DFT results

AM05 predicts that NaLa2TaS4O2 (P1) (remark: doubtful: it includes the strain energy of another functional's geometry) has an alloy formation enthalpy from the R3 parent compounds NaLa₂TaO₆ and NaLa₂TaS₆ of -63.88 meV per atom.

TPSS predicts that ZrAl₂Si (I4̄m2) has an electronic density of states near the Fermi level (within about 0.2 eV) of 0.232 states/eV per atom and a Fermi-surface average of vF of 4.088 10⁵ m/s.

HSE12s predicts that Cd₂Fe₃Si (R3̄m) has an electronic density of states near the Fermi level (within about 0.2 eV) of 0.240 states/eV per atom, a spin polarization near the Fermi level of -7.06 % and a max. atomic spin moment ms of 3.161 μ_B.

GGA-PBEsol gives M-YTaO4 (C2/c) a ΔHf of -3.34 eV/atom. In the lab, it shows a formation enthalpy of -2067 kJ/mol, or -3.571 eV/atom (powder, 298 K, oxide melt solution calorimetry).

HSE06 hybrid DFT predicts that Cd₂Zn₅O₇ (R3m) has a calculated direct band gap of 1.056 eV.

r²SCAN+D3(BJ) predicts that Sb₆S₃Se₂Te₄ (Cm) has a lowest zone-centre optic mode frequency (negative when imaginary) of -43.09 cm⁻¹.

r2SCAN meta-GGA gives MgScCu₄ (F4̄3m) (-2% strain applied along the [111] axis) an a of 6.978 angstrom, a density of 6.324 g/cm3, a ⟨dNN⟩ of 2.576 angstrom, a distance from copper to the closest atom in its first coordination shell of 2.438 angstrom, a first-shell Cu bond distance (max.) of 2.499 angstrom and a ⟨ε⊥⟩ of 0.490 %.

r2SCAN meta-GGA predicts that Y₂PdZnO₆ (R3̄) has a cell volume per atom of 11.6 Å³ per atom.